[DFT-PBEsol] Cs3Au2I (space group P4/mmm): bulk modulus = 14 GPa
[PET-OMat-S (machine-learned potential)] cubic IrCoCuAl (space group F-43m) (remark: without LO-TO splitting): highest Γ-point phonon frequency = 318 cm^-1
[MACE-MPA-0 (machine-learned potential)] monoclinic CoCu2Al3 (space group C2/m): G_VRH = 52.75 GPa, VRH Young's modulus = 141.7 GPa, highest Γ-point phonon frequency of the simulation cell = 341.2 cm^-1, νH = 0.343, polycrystalline longitudinal sound velocity = 6.126 km s⁻¹, speed of sound (shear waves, polycrystal) = 2.993 km s⁻¹
[DFT-r2SCAN] cubic Mg3HgTe4 (space group P-43m): volume = 34.1 Å³ per atom
[DFT-HSE06] trigonal MgZn3Se3Te (space group P3m1), -0.5% equibiaxial strain in (11-20) (remark: without LO-TO splitting): highest Γ-point phonon frequency = 306 cm^-1
[SCAN+rVV10] hexagonal LaCuIn (space group P6_3/mmc) (remark: doubtful: it relaxed to a cell whose proportions differ from the given one's by over 8%): D(E) averaged from about 0.2 eV below to about 0.2 eV above EF = 0.934 states/eV per atom
[PBEsol+D3] tetragonal SrMg2Bi2 (space group I4/mmm) (remark: without LO-TO splitting): highest Γ-point phonon frequency = 265 cm^-1
[DFT-r2SCAN] orthorhombic zinc metatitanate (space group Cmc2_1), +1.5% axial strain in the [010] direction: longest center-to-vertex distance in the O coordination polyhedron = 2.144 angstrom, average transverse strain = -0.370 %
[DFT (LDA)] hexagonal ScAgGa (space group P-6m2), ε = +1.5% along [1-100], all other strain components zero: lowest zone-centre optic mode frequency (negative when imaginary) = 92.52 cm^-1
[PBEsol+SOC] hexagonal CrSnO2 (space group P6_3/mmc), +1.5% equibiaxial strain in (11-20) (remark: doubtful: the average over energy may be far from the value at the Fermi level itself, and can even change the other way): D(E) averaged from about 0.2 eV below to about 0.2 eV above EF = 0.150 states/eV per atom
[HSEsol] orthorhombic Ba2SnGe (space group Amm2), +1.5% equibiaxial strain in (001): D(E) averaged from about 0.2 eV below to about 0.2 eV above EF = 0.262 states/eV per atom, mean Fermi velocity ⟨vF⟩ = 2.872 10⁵ m/s, strain energy per atom = 3.258 meV per atom, average in-plane stress (tensile positive) = 0.899 GPa
[DFT-HSE06] monoclinic AlGa2PO7 (space group Cm): theoretical band gap = 6.02 eV
[rev-vdW-DF2] zeta′-Au5Sn, at 10 GPa: D(E) averaged from about 0.2 eV below to about 0.2 eV above EF = 0.264 states/eV per atom
[SevenNet-l3i5 (machine-learned potential)] rock-salt scandium monoselenide, +1.5% equibiaxial strain in (110): strain energy per atom = 3.091 meV per atom, average in-plane stress (tensile positive) = 1.587 GPa
[DFT-PBEsol] GaAsO4 (space group F-43m): G_VRH = 22.15 GPa, VRH Young's modulus = 61.96 GPa, elastic constant C11 = 116.5 GPa, elastic constant C12 = 94.40 GPa, elastic constant C44 = 35.15 GPa
[rVV10] monoclinic ZrHfSe4 (space group P2/m): volume = 25.9 Å³ per atom
[DFT-r2SCAN] tetragonal In2Al2AsBi3 (space group P-4m2): volume = 32.5 Å³ per atom
[DFT-r2SCAN] monoclinic SrGa4O7 (space group C2/c), +1.5% axial strain in the [010] direction: length of lattice vector a = 13.42 angstrom, b-axis length = 9.352 angstrom, lattice parameter c = 5.694 angstrom, ρ = 4.623 g/cm3, mean nearest-neighbour (NN) spacing = 1.881 angstrom, shortest Ga–neighbor distance in the first coordination shell = 1.803 angstrom [expt.: SrGa4O7 (C2/c): a = 13.462, b = 9.22, c = 5.708 Å (powder XRD, on the paper's own axes)]
[r2SCAN+D3(BJ)] trigonal TiSnS2Se2 (space group P-3m1), at 6 GPa: D(E) averaged from about 0.2 eV below to about 0.2 eV above EF = 0.124 states/eV per atom
[DFT-HSE06] rhombohedral BaPdCuGa (space group R3m), biaxially strained by +3% in the (0001) plane, cell otherwise fixed: D(E) averaged from about 0.2 eV below to about 0.2 eV above EF = 0.496 states/eV per atom, mean Fermi velocity ⟨vF⟩ = 6.088 10⁵ m/s, strain energy per atom = 21.04 meV per atom, average in-plane stress (tensile positive) = 4.441 GPa
[DFT-r2SCAN] rhombohedral Al5NP4 (space group R3m): hole effective mass mh* harmonically averaged over directions = 0.415 m0
[DFT-PBEsol] trigonal CdHgZn4S6 (space group P3m1): elastic constant C13 = 47.31 GPa, elastic constant C33 = 137.2 GPa, elastic constant C44 = 21.42 GPa, νH = 0.337, polycrystalline longitudinal sound velocity = 4.549 km s⁻¹, speed of sound (shear waves, polycrystal) = 2.257 km s⁻¹
[PET-MAD-S 1.6 (machine-learned potential)] rhombohedral GaAlO2 (space group R-3m), -2.4% axial strain in the [1-100] direction: lowest zone-centre optic mode frequency (negative when imaginary) = 147.5 cm^-1
[DFT-PBEsol] wurtzite aluminium arsenide, at 2 GPa: volume = 22.3 Å³ per atom [expt.: AlAs (F-43m) at ambient pressure: volume = 22.67 Å³/atom (diffraction)]
[DFT (LDA)] triclinic AuInTe2 (space group P1) (remark: doubtful: it includes the strain energy of another functional's geometry): formation energy per atom = -0.09 eV per atom
[r2SCAN-L] rhombohedral Ti2PtAl3 (space group R-3m): volume = 15.6 Å³ per atom
[DFT-r2SCAN] tetragonal SnGeSi4 (space group I-4m2), -0.75% equibiaxial strain in (001): theoretical Eg^dir = 0.479 eV
[r2SCAN+rVV10] trigonal NbWSe2Te2 (space group P3m1): volume = 24.0 Å³ per atom
[DFT-r2SCAN] trigonal LaPbSbO6 (space group P312), -1% equibiaxial strain in (11-20): theoretical band gap = 2.73 eV
[TPSS] BaLaNi2As2 (space group P-3m1): theoretical band gap = 0.00 eV
[HISS] orthorhombic Ga3AlBP5 (space group Imm2), in the Ga3AlBAs5 lattice: theoretical Eg^dir = 1.967 eV
[DFT-HSE06] orthorhombic WTi3N4 (space group Pmm2): theoretical band gap = 0.00 eV